crystal	symmetry	system	functional	result	measured
SrCdO2	Pnma	-	DFT-r2SCAN	cell volume per atom 15 A^3/atom	-
Ge$_{3}$SiH$_{4}$	P3m1	-	r2SCAN+rVV10 with the gap of HSE06, with independent particles	extinction coefficient κ of the film at a wavelength of 193 nm 1.36; film refractive index at 193 nm 1.91	-
LiNi$_{3}$AlO$_{8}$	R$\bar{3}$m	-	r2SCAN+U	magnetization M 0.0 μB per atom	-
SrLa2C6	R-3m	-	DFT-r2SCAN	mass density 4.72 g cm⁻³; energy above the convex hull of competing phases 173 meV/atom; cohesive energy 6.29 eV/atom; Fermi-level density of states 0.01 per eV per atom	-
Ca$_{2}$ScO$_{3}$	Immm	-	linear response in r2SCAN	λ 0.35	-
NbVO$_{5}$	Pnma	-	DFT-r2SCAN	mass density 3.22 g cm⁻³; energy above the convex hull of competing phases -35 meV/atom; cohesive energy 6.33 eV/atom	-
CsGeH$_{3}$	P2$_{1}$/m	-	r2SCAN+rVV10	shear modulus 6 GPa; tensile modulus 15 GPa	-
NiMoO$_{4}$	Cmcm	-	r2SCAN+U	site magnetic moment (max.) 1.70 Bohr magnetons; magnetization 0.00 T; lowest energy among non-FM spin configurations, referenced to FM -3 meV per magnetic atom	NiMoO4 (C2/m): ordered moment 1.45 μB (for Ni, 1.5 K, neutron powder diffraction)
MgAlB$_{4}$	Cmmm	-	G0W0 from r2SCAN	τ$_{e}$ at 2 eV (G₀W₀) 11.6 fs; inelastic mean free path (IMFP) of 2 eV electrons from G₀W₀ 10.2 nm; inelastic mean free path (IMFP) of 5 eV electrons from G₀W₀ 2.5 nm; hot-hole lifetime at 2 eV (G0W0) 13.7 fs; G0W0 hole inelastic mean free path at 2 eV 9.3 nm	-
BaBe$_{8}$As$_{2}$P$_{4}$	I$\bar{4}$m2	-	DFT-HSE06	theoretical energy gap 0.4 eV	-
Au$_{5}$InSi	P4/mmm	-	DFT-r2SCAN	E$_{form}$ -0.1 eV/atom	-
K$_{2}$MgV$_{2}$O$_{7}$	P$\bar{4}$2$_{1}$m	temperature: 300	DFT-HSE06	HSE06 BTE lattice thermal conductivity κ$_{L}$ in the best-conducting direction at room temperature 1.49 W m-1 K-1; HSE06-BTE average κ$_{lat}$ at room temperature with no isotope scattering 1.19 W m-1 K-1; four-phonon scattering fraction for heat-carrying phonons at room temperature (BTE, HSE06) 28.6 %; phonon mean free path at 50% cumulative lattice thermal conductivity at room temperature (BTE, HSE06) 2.3 nm; aa component of the lattice thermal conductivity tensor at room temperature (phonon Boltzmann equation, DFT-HSE06) 1.49 W m-1 K-1; HSE06-BTE κ$_{l}$ ∥ b at room temperature 1.49 W m-1 K-1	-